Computed values

With r2SCAN0, we obtain for Sr2CaWO6 (space group P2_1/c) an a of 5.735 Å, a lattice constant b of 5.844 Å, a c-axis length of 9.982 Å and a ∠(a, c) of 125.23 degrees. In the lab, it shows a = 5.77, b = 5.854 Å (powder X-ray diffraction, on the paper's own axes).
With rev-vdW-DF2, we obtain for LaOs2 (space group P63/mmc) an a of 5.351 Å and a c-axis length of 9.231 Å. Measurements on it find a = 5.419, c = 9.083 Å (MgZn2 type (C14)).
With RPBE, we obtain for tetragonal Zn3P2 an a of 8.209 Å and a c-axis length of 11.592 Å. As measured, Zn3P2 (P42/nmc) has a = 8.12 Å (tP40).
Calculations on CoGa3 (space group P4_2/mnm) with r2SCAN meta-GGA yield an a of 6.187 Å. In the lab, CoGa3 (P42/mnm) shows a = 6.23, c = 6.431 Å (tetragonal).
Calculations on Na2B8O13 (space group P2_1/c) with optB88-vdW yield an a of 8.352 Å, a lattice constant b of 17.789 Å, a c-axis length of 6.507 Å and a ∠(a, c) of 97.95 degrees.
Calculations on calcite-type FeBO3 (space group R-3c) with HSE06+D3 (remark: D3 may have made this false) yield an a of 4.604 Å and a c-axis length of 14.429 Å. Experimentally, FeBO3 (R-3c) has a = 4.628, c = 14.488 Å (calcite type, 298 K, X-ray powder diffraction).
Calculations on Ba6Al4(B6O13)(B6O14)(BO3)2 (space group P-1) with r2SCAN meta-GGA yield an a of 7.024 Å, a lattice constant b of 13.928 Å, a c-axis length of 14.754 Å, a unit-cell parameter α of 86.62 degrees, a ∠(a, c) of 89.00 degrees and a unit-cell parameter γ of 83.49 degrees.
With DFT (PBE), we obtain for B1 DyAs an a of 5.817 Å. Experiment gives DyAs (Fm-3m) a = 5.79 Å (NaCl type, 298 K).
Calculations on D024 ZrPd3 with vdW-DF-cx yield an a of 5.612 Å and a c-axis length of 9.221 Å. In experiments on it, a = 5.612, c = 9.232 Å (D0_24).
Calculations on Ba2HgS5 (space group Pnma) with DFT (PBE) yield an a of 12.246 Å, a lattice constant b of 8.803 Å and a c-axis length of 8.497 Å. Experiment gives it a = 12.19, b = 8.677, c = 8.371 Å (293 K, diffraction, on the paper's own axes).
Calculations on chalcopyrite AgGaS2 (space group I-42d) with B3LYP yield an a of 5.863 Å and a c-axis length of 10.644 Å. In experiments on it, a = 5.755 Å.
Calculations on orthorhombic La4Ni3O10 (space group Cmce) with revPBE+D3 yield an a of 5.378 Å, a lattice constant b of 27.865 Å and a c-axis length of 5.498 Å. Experimentally, it has a = 5.413, b = 27.96, c = 5.462 Å (diffraction, on the paper's own axes).
Calculations on tetragonal LaOCl with revPBE yield an a of 4.159 Å and a c-axis length of 7.134 Å. When LaOCl (P4/nmm) is measured, a = 4.113, c = 6.871 Å (PbFCl type, X-ray diffraction).
With revTPSS, we obtain for Cs3Nb2AsSe11 (space group Cc) an a of 15.312 Å, a lattice constant b of 14.188 Å, a c-axis length of 10.317 Å and a ∠(a, c) of 96.61 degrees.
With DFT-LDA, we obtain for orthorhombic BaI2 (space group Pnma) an a of 8.641 Å, a lattice constant b of 5.123 Å and a c-axis length of 10.448 Å. Experimentally, it has a = 8.922, b = 5.304, c = 10.695 Å (quoted from Brackett et al., on the paper's own axes).
With DFT-LDA, we obtain for SrSeO4 (space group P2_1/c) an a of 6.737 Å, a lattice constant b of 7.211 Å, a c-axis length of 8.491 Å and a ∠(a, c) of 127.05 degrees. Experiment gives it b = 7.34 Å (single crystal, single-crystal X-ray diffraction, on the paper's own axes).
Calculations on MgCu2-type CaAl2 with LAK yield an a of 7.964 Å. In the lab, it shows a = 8.02 Å (C15 Laves).
Calculations on rocksalt YN with rev-vdW-DF2 yield an a of 4.884 Å. When it is measured, a = 4.877 Å (NaCl type, 296 K).
With r2SCAN0, we obtain for C15 LuRh2 an a of 7.374 Å. When LuRh2 (Fd-3m) is measured, a = 7.412 Å (C15 Cu2Mg type).
With vdW-DF-cx, we obtain for SrAuSi3 (space group I4mm) an a of 4.425 Å and a c-axis length of 9.813 Å. When SrAuSi3 (I4mm) is measured, a = 4.409, c = 9.947 Å.
Calculations on PbCu2O2 (space group C2/c) with vdW-DF-cx yield an a of 8.095 Å, a lattice constant b of 8.197 Å, a c-axis length of 6.079 Å and a ∠(a, c) of 133.08 degrees. When it is measured, a = 8.223, b = 8.289, c = 6.015 Å (diffraction, on the paper's own axes).
Calculations on L12 Zr3Al with BLYP yield an a of 4.433 Å. Measurements on Zr3Al (Pm-3m) find a = 4.372 Å (Cu3Au type).
With revTPSS, we obtain for rocksalt VN (space group Fm-3m) an a of 4.110 Å. When it is measured, a = 4.137 Å (fcc).
Calculations on trirutile CoSb2O6 with rVV10 yield an a of 4.732 Å and a c-axis length of 9.575 Å. In the lab, it shows a = 4.64, c = 9.25 Å (trirutile).